Computed values

Formula; Space group; System; Functional; Remark; Calculated band-gap energy [eV]; experiment
potassium tin arsenide KSnAs; -; (10-10)-oriented film, with a thickness of about 7 Å; PBE0@PBE; -; 1.53; -
Ba2P; R-3m; (10-11) surface, 11.7 Å film; MS2; -; 0.00; -
intermetallic Pt2Al3; No. 164; -; r2SCAN+D3(BJ)-ATM; -; 0.00; -
ordered Sb2S1.5Te1.5; No. 8; isolated sheet, 3-layer; rev-vdW-DF2; doubtful: the gap is so narrow that the bands may be crossed or inverted; 0.06; -
(11-20)-oriented Al2As3B surface; No. 156; 7.6-Å-thick slab; HSE06@PBE; -; 1.47; -
RbAuBr3; C2/m; -; HSE06@PBE; -; 1.29; -
Al2BInSb4; No. 160; -; PBE; -; 0.00; -
indium aluminum nitride InAl2N3; No. 8; -; LDA; -; 2.07; -
TiSiC2; P3m1; (11-20) surface, 6.5 Å film; HSE06; -; 1.67; -
MoSi2-type Hf2Cu; I4/mmm; (110) surface, 11.0 Å film; PBE; -; 0.00; -
r-BN; R3m; sheet, 1 layer; HSE06@PBE; -; 5.65; BN (R3m): optical gap 6.15 eV (film, 1 layer, 4 K, deep-UV reflectance contrast)
(11-20)-oriented ordered InP0.4As0.6 surface; No. 160; 6.4-Å-thick slab; PBEsol; -; 0.44; InP0.4As0.6 (alloy, F-43m): band gap 0.79 eV (film, 77 K, photoluminescence)
calcium hafnium silicide CaHfSi2; No. 38; -; PBEsol; -; 0.00; -
In2SeS; P-3m1; sheet, 1 layer; HSE06@PBE; -; 2.47; -
MgO6Si2Zn; No. 15; -; HSE06@PBE; -; 5.99; -
Ge2Si4Ta3; No. 5; -; PW91; -; 0.00; -